{"formula": "LiSc2Au3", "sg": "P-3m1", "xc": "r2SCAN", "formation energy from the elements [eV per atom]": -0.76}
{"formula": "Nb8O12F", "sg": "P-1", "case": "spin polarization neglected", "xc": "r2SCAN", "cell volume per atom [Å3/atom]": 11.2}
{"formula": "Ba4CdSn11O16", "sg": "Pm", "xc": "r2SCAN", "highest hole effective mass in any crystal direction [m0]": 2.32, "splitting between the top two valence bands at the VBM [eV]": 0.19, "minimum VB1–VB2 splitting over states near the VBM [eV]": 0.07, "absolute VBM offset between spin channels [eV]": 0.00}
{"formula": "β-Si3N4", "sg": "P63/m", "case": "Ta on Si's site", "xc": "the study of a defect (r2SCAN, against HSE06's band edges)", "E_form (mid-gap Fermi level, growth conditions favoring the defect) [eV]": 2.69}
{"formula": "Ti4TaV", "sg": "C2/m", "xc": "r2SCAN", "ρ [g cm⁻³]": 6.84, "energy relative to the most stable decomposition products [meV per atom]": 78, "cohesive energy Ec [eV per atom]": 5.18, "density of states at the Fermi energy [per eV per atom]": 1.17}
{"formula": "hafnium mononitride", "sg": "P6_3/mmc", "xc": "r2SCAN", "ρ [g cm⁻³]": 13.77, "energy relative to the most stable decomposition products [meV per atom]": -65, "cohesive energy Ec [eV per atom]": 7.56, "density of states at the Fermi energy [per eV per atom]": 0.10, "experimental value": "HfN (Fm-3m): density = 14 g/cm³; HfN (NaCl type, Fm-3m): cohesive energy = 8.03 eV per atom"}
{"formula": "UNiZn", "sg": "P-62m", "case": "(0001) surface, slab: large", "xc": "r2SCAN", "ΔE_S* (r2SCAN) [eV]": -3.37}
{"formula": "SrLuCuS3", "sg": "Cmcm", "xc": "DD-r2SCANH with spin-orbit coupling", "theoretical band gap [eV]": 2.61}
{"formula": "Ag2SiTe3", "sg": "Cc", "xc": "r2SCAN+rVV10", "ρ [g cm⁻³]": 6.16, "cohesive energy Ec [eV per atom]": 3.19}
{"formula": "SrBi2", "sg": "P2_1/m", "xc": "r2SCAN+rVV10", "formation energy of the most stable exchange antisite pair [eV]": 1.79}
{"formula": "ordered CdTe0.75Se0.25", "sg": "Pmm2", "xc": "r2SCAN with spin-orbit coupling", "VBM spin splitting (r2SCAN) [meV]": 0.000, "r2SCAN k-linear spin-splitting coefficient at the VBM [eV Å]": 0.05, "Rashba-like share of the spin pattern at the top of the valence band (r2SCAN meta-GGA) [%]": 0.00, "r2SCAN share of the spin texture along one axis near the VBM [%]": 55, "r²SCAN-calculated overall uniaxial share of spin polarisation at the valence band edge [%]": 55}
{"formula": "ZrMoN2(101) surface", "sg": "Pnma", "xc": "r2SCAN", "surface energy γ [J m-2]": 2.03}
{"formula": "RbHgSbSe3", "sg": "P21/c", "case": "neutral Se vacancy, Se-rich", "xc": "r2SCAN+rVV10", "formation energy [eV]": 1.35}
{"formula": "YBiO3", "sg": "R3c", "case": "start: r²SCAN", "xc": "G0W0@r2SCAN", "minimum over k of Ec(k) − Ev(k) in r2SCAN-based G0W0 [eV]": 4.93, "difference between the direct and fundamental band gaps (G0W0 from r2SCAN) [eV]": 0.27, "experimental value": "YBiO3 (defective fluorite-type cubic, Fm-3m): smallest direct gap = 3.6 eV (film, spectroscopic ellipsometry and optical transmission)"}
{"formula": "Ga2Hf5N3", "sg": "R-3m", "case": "(01-12) surface", "xc": "RPBE", "RPBE-calculated hydrogen adsorption energy ΔE_H* [eV]": -0.561}
{"formula": "L10 silver antimony telluride", "xc": "r2SCAN+rVV10", "ρ [g cm⁻³]": 7.26, "energy relative to the most stable decomposition products [meV per atom]": 67, "cohesive energy Ec [eV per atom]": 2.79, "density of states at the Fermi energy [per eV per atom]": 0.35, "experimental value": "AgSbTe2 (Fm-3m): density = 7.12 g/cm³ (composition possibly Ag19Sb29Te52)"}